DFT results

When orthorhombic hexavanadium tridecaoxide (V6O13) (No. 69) is calculated with r2SCAN+U, the average volume per atom is 11.4 Å³ per atom. In experiments on V6O13 (Pc), the volume is 11.52 Å³/atom (95 K, diffraction).